Computed values

compound; space group; system; experimental value; functional; remark; result
Cr3B4; Immm, No. 71; -1.6% uniaxial strain along [001]; unstrained Cr3B4 (Immm): volume = 8.20 Å³/atom (diffraction); PET-MAD-S 1.6 (machine-learned potential); -; volume 8 Å³ per atom
LuLaMgO4; Aem2, No. 39; -; -; SevenNet-l3i5+D3(BJ) (machine-learned potential); -; lowest optical phonon at the zone centre (negative if imaginary) -149.0 cm⁻¹
CrW2HfN2; P4mm, No. 99; -; -; r2SCAN meta-GGA; -; "density 14.64 g/cm³; mean distance to the nearest neighbour 2.131 Å; lattice constant a 3.049 Å; lattice constant c 7.636 Å; mean distance from the Hf site to its 5 nearest neighbours 2.208 Å"
MgZn5S6; C222; -3% uniaxial strain along [001], other dimensions held; -; r2SCAN meta-GGA; -; "onset of strong absorption (10 per μm) 4.367 eV; reflectance at 589 nm 17.16 %; refractive index at 589 nm 2.414; extinction coefficient at 589 nm 0.000; refractive index at 193 nm 3.197; extinction coefficient at 193 nm 2.071"
Sn2C5Si; Pmm2, No. 25; -; -; DFT-LDA; -; density of states within about 0.2 eV of the Fermi level 0.248 states/eV per atom
L21 Fe2MnSi; -; -2% biaxial strain in the (001) plane; -; PBEsol+DMFT; -; "largest lasting moment of a d shell in the paramagnet 2.598 μB; largest instantaneous moment of a d shell 2.961 μB"
CoHfGe; Pnma, No. 62; +1.2% biaxial strain in the (001) plane; -; r2SCAN meta-GGA; -; "lattice constant a 6.522 Å; lattice constant b 3.933 Å; lattice constant c 7.051 Å; density 11.39 g/cm³; mean distance to the nearest neighbour 2.494 Å; shortest distance from Co to its first shell of neighbours 2.386 Å"
Bi4BaO6Br2; I4/mmm, No. 139; -; -; HSE06+D3(BJ); doubtful; calculated smallest direct gap 1.007 eV
C5H5Cl3Ti; P21/m; at 0.5 GPa; -; r2SCAN meta-GGA; doubtful; mean electron effective mass 4.25 electron masses
SnPb4Se3Te2; I4mm, No. 107; -2% biaxial strain in the (001) plane; -; DFT (PBEsol); -; volume 29 Å³ per atom
TiSi3O8; P2/m; +1% biaxial strain in the (001) plane; -; rigid-ion Morse (force field); -; "energy relative to the unstrained cell 2.935 meV/atom; mean in-plane stress, positive in tension 5.230 GPa"
In3PdIrTi3; P-6, No. 174; -; -; DFT (PBEsol); -; density of states within about 0.2 eV of the Fermi level 0.777 states/eV per atom
rock-salt GaTe; Fm-3m; +0.75% uniaxial strain along [001]; -; OFR2; -; "density of states within about 0.2 eV of the Fermi level 0.395 states/eV per atom; mean Fermi velocity 11.36 10⁵ m/s; energy relative to the unstrained cell 0.070 meV/atom; uniaxial stress, positive in tension 0.491 GPa"
SnO; Cmce, No. 64; at 4 GPa; SnO (P4/nmm) at ambient pressure: volume = 18.13 Å³/atom (296 K, diffraction); rev-vdW-DF2; -; volume 16 Å³ per atom
Ti2Ta5; I4/mmm; -3.6% biaxial strain in the (100) plane; -; DFT (PBEsol); -; volume 17 Å³ per atom
Sn2H2Cl4; P21/c; at 1.5 GPa; -; r2SCAN+rVV10; -; mean electron effective mass 1.30 electron masses
Ti2CSi MAX phase; -; -; -; vdW-DF-cx; doubtful; density of states within about 0.2 eV of the Fermi level 0.372 states/eV per atom
SnPb4S2Te3; I4mm; +1.6% biaxial strain in the (001) plane; -; HSE06 hybrid DFT; -; calculated band gap 0.4 eV
Sr2LuAsO6; C2/m; -; -; r2SCAN meta-GGA; -; bulk modulus 167 GPa
Li14P2N6O3; P-3, No. 147; -; -; r2SCAN meta-GGA; -; calculated band gap 4.5 eV
Sr2HfO4; I4/mmm; at 15 GPa; -; HSE06 hybrid DFT; -; calculated smallest direct gap 5.447 eV
ZnHg2S2Se; I4mm, No. 107; -; -; r2SCAN meta-GGA; -; density of states within about 0.2 eV of the Fermi level 0.290 states/eV per atom
rock-salt NaCl; -; +0.75% biaxial strain in the (110) plane; -; DFT-LDA; -; mean electron effective mass 0.37 electron masses
Mn5WTi4; P4/mmm, No. 123; -; -; rev-vdW-DF2; -; net magnetic moment 0.0 μB per atom
Sn3AgAu3; Cm, No. 8; -; -; BEEF-vdW; doubtful: it includes the strain energy of another functional's geometry; formation energy 0.0 eV per atom
Cs2AlH5; P4/mmm; -; -; HSE06 hybrid DFT; doubtful: it includes the strain energy of another functional's geometry; formation energy -0.3 eV per atom
GaHf2N; P6_3/mmc, No. 194; -; -; PBEsol+SOC; -; density of states within about 0.2 eV of the Fermi level 0.294 states/eV per atom
WSi4C5; R3m, No. 160; -; -; DFT (PBEsol); -; density of states within about 0.2 eV of the Fermi level 0.197 states/eV per atom
Tl2TeCl4Br2; I4/mmm, No. 139; on the lattice of Cs2TeCl4Br2; -; HSE06 hybrid DFT; -; "mean distance to the nearest neighbour 2.868 Å; mean distance from the Tl site to its 12 nearest neighbours 3.857 Å"
MnIrNiAl; Pmmm; -; -; PET-OMat-S (machine-learned potential); -; volume 13 Å³ per atom
Fe4PtPd; F-43m; -; -; DFT (PBEsol); without LO-TO splitting; highest zone-center phonon frequency 346 cm⁻¹
MnCaSb2; P4/nmm, No. 129; -; -; PET-OMat-S (machine-learned potential); -; volume 25 Å³ per atom